Simulation summary

As measured, TaMoN (P4/nmm) has a volume of 12.34 Å³/atom (diffraction). TaMoN [P4/nmm] was studied in optB88-vdW, where its V/N equals 13 Å³ per atom. AlCo₂FeC [P4/mmm] (+2% biaxial strain in the (100) plane) was studied in HSE06 (remark: doubtful: the reference from which the result counts may be unsound), where its lowest ω_opt(Γ) (< 0 if imaginary) equals -75.97 1/cm. Ba5SSe4 [Immm] (+2.4% uniaxial strain along [010]) was studied in LDA, where its calculated VBM–CBM gap equals 2.0 eV. CuPt₂Rh [Pmmm] was studied in HSE06, where its calculated VBM–CBM gap equals 0.0 eV. Within r²SCAN, RhRb₄O₄ [C2/m] is found to have a maximum local spin moment of 1.470 μB. CuNiWTa [Pmmm] was studied in HSE12, where its electronic density of states near the Fermi level (within about 0.2 eV) equals 0.473 states/eV per atom, its average Fermi velocity equals 5.436 10⁵ m/s, its arithmetic mean of the Voigt and Reuss shear moduli equals 73.71 GPa, its Young's modulus E in the Hill approximation equals 199.8 GPa, its ν (Hill average) equals 0.355 and its aggregate compressional wave velocity VP equals 4.744 km s⁻¹. Within HISS, Co₂LaSi₂ [I4/mmm] (on the lattice of LaOs2Si2) is found to have a net magnetization of 0.7 μB/atom. GaB₄As₅ [Cm] was studied in HSE06, where its calculated VBM–CBM gap equals 1.3 eV. Within r²SCAN, Al₂ZnCo₃ [P4/mmm] is found to have an electronic density of states near the Fermi level (within about 0.2 eV) of 0.308 states/eV per atom. Within HSE06, ordered Hf₀.₅Zr₀.₅SnTe₄ [I4̄m2] is found to have an electronic density of states near the Fermi level (within about 0.4 eV) of 0.227 states/eV per atom. Within SevenNet-0 (machine-learned potential), ordered In₁.₅Al₀.₅SbTe₃ [C2/m] is found to have a bulk modulus B0 of 30 GPa. GaAl₂B₂P₅ [Cm] (+4.5% uniaxial strain along [010], other dimensions held) was studied in r²SCAN, where its calculated lowest direct bandgap equals 1.151 eV. InSbSTe₂ [C2/m] was studied in r2SCAN+D4, where its calculated VBM–CBM gap equals 0.5 eV. Within PET-MAD-S 1.6 (machine-learned potential), GaCsSe₂ [C2/c] is found to have a V/N of 35 Å³ per atom. Within PET-OMAD-S (machine-learned potential), ordered Zr₀.₅Hf₀.₅N [P6̄m2] (remark: without LO-TO splitting) is found to have a highest-frequency Γ mode without LO–TO splitting of 637 1/cm. Within GGA-PBEsol, CoIrMnGe [F4̄3m] (at 9 GPa) is found to have a lowest ω_opt(Γ) (< 0 if imaginary) of 196.3 1/cm. AlZnCuPd [P4mm] was studied in r²SCAN, where its formation energy equals -0.5 eV per atom. Within GGA-PBEsol, AlBN₂ [P4̄m2] (remark: without LO-TO splitting) is found to have a highest-frequency Γ mode without LO–TO splitting of 1063 1/cm. Within LDA, ordered Y₃HgAl₀.₅In₁.₅ [I4mm] is found to have an electronic density of states near the Fermi level (within about 0.4 eV) of 0.692 states/eV per atom. In₄NiPd₂ [R3̄m] (on the lattice of Pd2NiSn4) was studied in r²SCAN, where its lowest ω_opt(Γ) (< 0 if imaginary) equals 71.76 1/cm. NiAu3 [P4/mmm] (-4.5% biaxial strain in the (001) plane, other dimensions held) was studied in r²SCAN, where its lowest ω_opt(Γ) (< 0 if imaginary) equals 84.64 1/cm. Within GGA-PBEsol, ordered In₀.₂₅Ga₀.₅Al₀.₂₅ [R3̄m] is found to have a lowest ω_opt(Γ) (< 0 if imaginary) of 12.75 1/cm. Within r²SCAN, In₄HgSb₄S [R3m] (-1% uniaxial strain along [1-100]) is found to have a V/N of 33 Å³ per atom. Within PET-MAD-S 1.6+D3(BJ) (machine-learned potential), ZrGe₅N₈ [R3̄m] is found to have a V/N of 10 Å³ per atom. ordered Hf₀.₅Ti₀.₅Ta₂ [F4̄3m] was studied in PBEsol+DMFT, where its maximum dynamically screened moment of a d shell in the paramagnetic state equals 0.487 μB, its highest instantaneous on-site magnetic moment of the d electrons equals 1.628 μB and its mass enhancement factor equals 1.112. CdZn3Se4 [R3m] (+2.4% biaxial strain in the (11-20) plane) was studied in BLYP, where its V/N equals 27 Å³ per atom. ordered In₀.₅Al₀.₅P₀.₅As₀.₅ [Pmm2] was studied in GGA-PBEsol, where its formation energy equals -0.3 eV per atom. TlScLi₂S₂Se₂ [P1] was studied in GGA-PBEsol, where its arithmetic mean of the Voigt and Reuss shear moduli equals 10.23 GPa, its Young's modulus E in the Hill approximation equals 27.87 GPa, its ω_max(Γ) of the simulation cell equals 364.1 1/cm, its ΔE_mix vs. Cc LiTlSSe and Cc LiScSSe equals 8.202 meV per atom, its ν (Hill average) equals 0.363 and its aggregate compressional wave velocity VP equals 3.393 km s⁻¹. Within SCAN0, ordered AlP₀.₆As₀.₄ [R3m] (+2.4% biaxial strain in the (0001) plane, other dimensions held) is found to have a calculated VBM–CBM gap of 3.0 eV. Within BEEF-vdW, Co₆Lu₂YCa₃ [Cmmm] (remark: doubtful: it includes the strain energy of another functional's geometry) is found to have a formation energy of 0.1 eV per atom. As measured, PdS2 (Pbca) has a volume of 18.99 Å³/atom (diffraction). Within HSE06+D3(BJ), 1T-palladium disulfide [P3̄m1] is found to have a V/N of 16 Å³ per atom. Within MS-PBEl, Sc2S [P-3m1] (on the lattice of Sc2Se) is found to have an electronic density of states near the Fermi level (within about 0.2 eV) of 1.148 states/eV per atom and an average Fermi velocity of 2.370 10⁵ m/s.